{"compound": "ordered GaP0.25As0.5Sb0.25", "space_group": "P1", "method": "PBE+D3", "average volume per atom [Å3/atom]": 24.1}
{"compound": "IrMoO4", "space_group": "Cmmm", "system": "at 20 GPa", "method": "LDA", "remark": "not the ground state", "Fermi-level density of states [states/eV per atom]": 0.546, "near-EF spin polarization [%]": 33.80, "highest spin magnetic moment among all atomic sites [Bohr magnetons]": 0.300}
{"compound": "Si", "space_group": "C2/m", "method": "LDA", "transverse wave speed cT in a polycrystalline solid [km/s]": 4.956, "θD from the mean sound velocity [K]": 599.4, "experimental value": "Si (Fd-3m): transverse speed of sound 5.35 km/s (298 K, isotropic average from elastic moduli); Si (phase not stated): Debye temperature 645 K (low temperature limit)"}
{"compound": "ZnPdMg2", "space_group": "P4/mmm", "system": "uniaxially strained by -1% along [110]", "method": "GGA-PBEsol", "lowest zone-center optical phonon frequency (negative if imaginary) [cm⁻¹]": 100.2}
{"compound": "CuAu-ordered GaSb0.5As0.5", "space_group": "P-4m2", "system": "+2.25% equibiaxial strain in (100)", "method": "PET-OMAD-S+D3(BJ) (machine-learned potential)", "remark": "without LO-TO splitting", "highest-frequency Γ mode without LO–TO splitting [cm⁻¹]": 241}
{"compound": "Al8Fe4Th", "space_group": "I4/mmm", "method": "GGA-PBEsol", "elastic tensor component C13 [GPa]": 55.86, "elastic tensor component C33 [GPa]": 303.8, "elastic tensor component C44 [GPa]": 75.60, "highest spin magnetic moment among all atomic sites [Bohr magnetons]": 1.376, "Voigt-Reuss-Hill Poisson ratio ν_VRH": 0.221, "speed of sound (longitudinal, polycrystalline) [km/s]": 6.654, "experimental value": "ordered moment 1 μB (powder, for Fe, 1.5 K, neutron diffraction)"}
{"compound": "VSiC2", "space_group": "P3m1", "method": "SCAN", "remark": "doubtful", "DOS within ~0.2 eV of EF [states/eV per atom]": 0.201}
{"compound": "Sn4Au2NiCo", "space_group": "C2/m", "system": "-3% equibiaxial strain in (001)", "method": "SCAN", "DOS within ~0.2 eV of EF [states/eV per atom]": 0.416}
{"compound": "WMoO6", "space_group": "P4mm", "method": "r²SCAN", "average volume per atom [Å3/atom]": 14.0}
{"compound": "BaTiO3", "space_group": "Amm2", "system": "+2.4% biaxial strain in the (001) plane", "method": "rigid-ion Morse (force field)", "remark": "doubtful", "total energy per atom referenced to zero strain [meV/atom]": 15.22, "average in-plane normal stress (+ tensile, − compressive) [GPa]": 7.621}
{"compound": "Al2InSb3", "space_group": "Cm", "system": "Cm configuration, 44% heteroatomic pairs", "method": "revPBE", "remark": "doubtful: it includes the strain energy of another functional's geometry", "formation energy [eV per atom]": -0.16}
{"compound": "pyrite-type PtSb2", "space_group": "Pa-3", "method": "GGA-PBEsol", "ρ [g/cm³]": 10.80, "average nearest-neighbor distance [Å]": 2.678, "a-axis length [Å]": 6.462, "average nearest-neighbor distance at the 4-coordinate Sb site [Å]": 2.711, "experimental value": "density 10.964 g/cm³ (300 K), a = 6.44 Å"}
{"compound": "tetragonal HfSrO3", "method": "GGA-PBEsol", "lowest zone-center optical phonon frequency (negative if imaginary) [cm⁻¹]": -71.02, "average electronic part of the relative permittivity": 4.444, "mean long-wavelength refractive index": 2.108, "Δn (ne − no)": 0.033}
{"compound": "ordered In0.2Al0.8Sb", "space_group": "R3m", "method": "GGA-PBE", "CBM effective mass [m_e]": 0.05}
{"compound": "CaHI", "system": "2D sheet", "method": "GGA-PBEsol", "remark": "doubtful", "harmonic mean of the directional hole effective masses [m_e]": 0.620}
{"compound": "ZnPbNCl", "space_group": "P3m1", "system": "-1.5% equibiaxial strain in (0001)", "method": "rev-vdW-DF2", "CBM effective mass [m_e]": 0.31}